Computed values

crystal & symmetry & case & method & remark & mean atomic volume [Å³/atom] & lab value \\
\hline
delta-MoN & #186 & -2% strain applied along the [1-100] axis & r2SCAN & - & 10 & unstrained MoN (P63mc): volume 10.01 Å³/atom (diffraction) \\
SrTiO3 & R3m & +2.25% biaxial strain in the (11-20) plane & rev-vdW-DF2 & - & 13 & unstrained SrTiO3 (Pm-3m): volume 11.91 Å³/atom (diffraction) \\
half-Heusler LuNiSb & - & biaxial ε$_∥$ = +1.2%, (111) plane & MACE-MPA-0 (machine-learned potential) & - & 21 & unstrained LuNiSb (F-43m): volume 20.04 Å³/atom (diffraction) \\
Ce2CoZrO6 & Fm-3m & - & SevenNet-0 (machine-learned potential) & - & 13 & - \\
CoMgTe$_4$ & #14 & - & SevenNet-0 (machine-learned potential) & - & 25 & - \\
NbSi5C6 & P3m1 & +1.6% biaxial strain in the (0001) plane & PET-OMat-S (machine-learned potential) & - & 11 & - \\
Hf2Ti5N7 & Immm & -1.2% biaxial strain in the (001) plane & PBEsol & - & 10 & - \\
CdMgO$_3$Zn & #8 & - & PBEsol & - & 13 & - \\
N$_3$TaW$_2$ & #155 & biaxial ε$_∥$ = +2%, (0001) plane & MACE-MPA-0 (machine-learned potential) & - & 10 & - \\
AlN$_3$ScY & #38 & - & PBEsol & - & 12 & - \\
As$_2$Cd & #98 & biaxial ε$_∥$ = +1%, (001) plane & CHGNet 0.3.0 (machine-learned potential) & - & 26 & - \\
YRu2Si2 & I4/mmm & at 12 GPa & RPBE & - & 16 & - \\
Cs$_2$I$_6$Sn double perovskite & - & biaxial ε$_∥$ = -1.5%, (001) plane & PBEsol & - & 42 & unstrained Cs2I6Sn (Fm-3m): volume 43.67 Å³/atom (293 K, diffraction) \\
La$_2$NiSb$_4$Zn & #115 & at 8 GPa & PBE & - & 23 & - \\
half-Heusler AsLiZn & - & - & PBE & - & 18 & - \\
AgMo & #65 & biaxial ε$_∥$ = +2%, (100) plane & MACE-MPA-0 (machine-learned potential) & - & 17 & - \\
AuNi & P4/nmm & - & PBEsol & - & 14 & - \\
TaCu & C2/m & - & ADP (force field) & doubtful: it relaxed to a cell whose proportions differ from the given one's by over 8% & 16 & - \\
AlAsB$_3$N$_3$ & #156 & at 1 GPa & r2SCAN+D3(BJ) & - & 11 & - \\
ordered Ni$_2$Ge$_{0.5}$Si$_{0.5}$ & #187 & at 6 GPa & PET-OMat-S (machine-learned potential) & - & 11 & - \\
GaN$_6$Y$_5$ & #187 & - & PBEsol & - & 16 & - \\
Ba$_2$Fe$_3$NaO$_6$ & #69 & - & PBE+U & - & 16 & - \\
γ-BrCu & - & biaxial ε$_∥$ = +2%, (111) plane & PBEsol & - & 22 & unstrained BrCu (F-43m): volume 23.03 Å³/atom (diffraction) \\
MoSi$_6$W$_2$ & #21 & biaxial ε$_∥$ = -0.8%, (100) plane & PBEsol & - & 13 & - \\